Computed values

Q: What does revPBE give for the (001) surface of CuAl4 (Immm) (7.0 Å film)?
A: The density of states N(E) averaged over approximately EF ± 0.2 eV is 0.430 states/eV per atom.

Q: What does PBEsol give for an As-on-Si substitution (As(Si)) (site 3 of 4) in Sn2GeSi2 (Imm2) (12.5% As)?
A: The density of states N(E) averaged over approximately EF ± 0.4 eV is 0.175 states/eV per atom.

Q: What does PBE give for a neutral C interstitial in L12 Ni3Pt (Pm-3m) (32-atom cell, Pt-rich)?
A: The defect formation enthalpy ΔHf is 0.63 eV.

Task: estimate the r2SCAN result for a (010)-oriented MnCoP surface (Pnma) (5.1 Å film) (remark: doubtful).
Answer: work function Φ 4.48 eV

Q: What does PBEsol give for the (11-20) surface of VCoNiSi3 (R3m) (7.6 Å film)?
A: The mean nearest-neighbour (NN) spacing is 2.274 angstrom, the geometric slab thickness excluding atomic radii is 5.724 angstrom and the shortest nearest-neighbor distance is 2.231 angstrom.

Task: estimate the r2SCAN result for a neutral B-site vacancy (V(B)) in LaBC (I4mm) (24-atom cell, from the pure elements).
Answer: defect formation enthalpy ΔHf 0.93 eV

Task: estimate the PET-MAD-S 1.6 (machine-learned potential) result for YCu (Pm-3m).
Answer: bulk elastic modulus 70 GPa
In experiments on YCu (Pm-3m), the bulk modulus is 70.1 GPa (single crystal, from measured single-crystal elastic constants).

Q: What does PBE give for a (100)-oriented HfNi2Si2 surface (I4/mmm) (5.6 Å film)?
A: The mean nearest-neighbour (NN) spacing is 2.348 angstrom, the geometric slab thickness excluding atomic radii is 4.196 angstrom and the shortest nearest-neighbor distance is 2.203 angstrom.

Q: What does MACE-MPA-0 (machine-learned potential) give for SnSi3Ge4 (Amm2)?
A: The formation enthalpy is 0.32 eV/atom.

Task: estimate the PBE result for InAuNiSn (P3m1).
Answer: atomic volume 20.2 Å3/atom

Task: estimate the HSE06@PBE result for Al2CS (R3m).
Answer: calculated band-gap energy 1.81 eV

Task: estimate the PBE result for an In-on-Sn substitution (In(Sn)) in SnSi4C5 (P3m1) (1 in 4).
Answer: calculated max. energy gap near EF 0.840 eV and calculated HOMO-LUMO gap 0.000 eV